Computed values

Within AM05, La2AgZn3 (space group Cm) is found to have a theoretical band gap Eg of 0.00 eV. Measurements on Cu2GeS3 (Cc) find a band gap of 1.59 eV (exciton photoluminescence). Within M06-SX, monoclinic Cu2GeS3 (space group Cc) is found to have a theoretical band gap Eg of 1.55 eV. Measurements on unstrained HfSiO4 (amorphous) find a band gap of 6.0 eV. Within DFT-HSE06, scheelite-type HfSiO₄ (space group No. 88) (ε_biax = +2.4% in the (110) plane) is found to have a theoretical band gap Eg of 6.54 eV. CaSc2Rh3 (space group P4/mmm) (on the lattice of CaSc2Pt3) was studied in DFT-HSE06, where its theoretical band gap Eg equals 0.00 eV. Within HISS, CaSr3Zn2 (space group P4mm) (on the lattice of BaSr3Zn2) is found to have a theoretical band gap Eg of 0.00 eV. Within HSE06+D3, In2Ga2S3Se (space group P3m1) is found to have a theoretical band gap Eg of 1.91 eV. CdBeZn₂S₄ (space group No. 156) (+2.25% [1-100]/[0001] shear strain) was studied in HISS+SOC, where its theoretical band gap Eg equals 3.42 eV. Within vdW-DF-cx, Ta₃NbMo₂ (space group No. 123) is found to have a theoretical band gap Eg of 0.00 eV. BAl₄As₄Sb (space group No. 119) (+4.5% [100]/[001] shear strain) was studied in DD-PBE0, where its theoretical band gap Eg equals 0.86 eV. Within DFT-HSE06, Zr₃SSe₅ (space group No. 156) is found to have a theoretical band gap Eg of 1.03 eV. KNaCd₂Bi₂ (space group No. 99) (same cell size and shape as KNaMg₂Bi₂) was studied in DFT-HSE06, where its theoretical band gap Eg equals 0.00 eV. Within GW (G0W0@HSE06), Mg₂CdZnS₄ (space group No. 160) is found to have a theoretical band gap Eg of 2.49 eV. Within HSEsol, Ca₃PBr₃ (space group No. 221) is found to have a theoretical band gap Eg of 2.48 eV. La₂YCd (space group No. 123) was studied in HSE12+SOC, where its theoretical band gap Eg equals 0.00 eV. Ru₃Cu₂Ag (space group No. 156) was studied in DFT-PBEsol, where its theoretical band gap Eg equals 0.00 eV. Mo₃W₂Ru (space group No. 123) (same cell size and shape as Ta₃W₂Ru) was studied in DFT-r2SCAN, where its theoretical band gap Eg equals 0.00 eV. Within DFT-HSE06, LiCuSc2Se4 (space group I-42m) (+5.4% shear strain between [100] and [001]) is found to have a theoretical band gap Eg of 2.61 eV. Within DFT-r2SCAN, Y₄CS₃ (space group No. 139) is found to have a theoretical band gap Eg of 0.00 eV. In experiments on Si0.8Ge0.2 (alloy, amorphous), the optical gap is 1.62 eV (film, hydrogenated (a-Si1-xGex:H), glow discharge). GeSi₄ (space group No. 12) was studied in DD-r2SCANH, where its theoretical band gap Eg equals 1.10 eV. Within DFT-HSE06, Ca₂AuB (space group No. 160) (same cell size and shape as Ca₂IrB) is found to have a theoretical band gap Eg of 0.00 eV. ScRbO₂ (space group No. 194) was studied in DD-r2SCANH, where its theoretical band gap Eg equals 3.64 eV. Within DFT-PBEsol, CaAl₂PtPb (space group No. 42) is found to have a theoretical band gap Eg of 0.00 eV. Within DFT-HSE06, Cu₂MgI₄ (space group No. 121) is found to have a theoretical band gap Eg of 3.34 eV. In the lab, Ga2O3 (C2/m) shows a band gap of 4.87 eV (single crystal). β-Ga2O3 (space group C2/m) was studied in WC, where its theoretical band gap Eg equals 2.15 eV. Within DFT-r2SCAN, RuPdSi (space group F-43m) is found to have a theoretical band gap Eg of 0.00 eV. Within DFT-HSE06, Hf2ScN (space group P63/mmc) (-2.4% uniaxial strain along [11-20]) is found to have a theoretical band gap Eg of 0.00 eV. Within DFT-r2SCAN, YAgTe₂ (space group No. 164) is found to have a theoretical band gap Eg of 0.91 eV. In the lab, SrTiN2 (P4/nmm) shows a band gap of 1.63 eV (polycrystal, optical absorption edge). SrTiN₂ (space group No. 129) was studied in DFT-HSE06, where its theoretical band gap Eg equals 1.92 eV. GaB2N3 (space group P3m1) was studied in DFT-r2SCAN, where its theoretical band gap Eg equals 3.21 eV. Within DFT-PBEsol, AgIn (space group No. 11) is found to have a theoretical band gap Eg of 0.00 eV. Within revTPSS, MgZrSe₂ (space group No. 194) is found to have a theoretical band gap Eg of 0.35 eV. Within optPBE-vdW, Sr4PBiO (space group I4mm) is found to have a theoretical band gap Eg of 1.17 eV.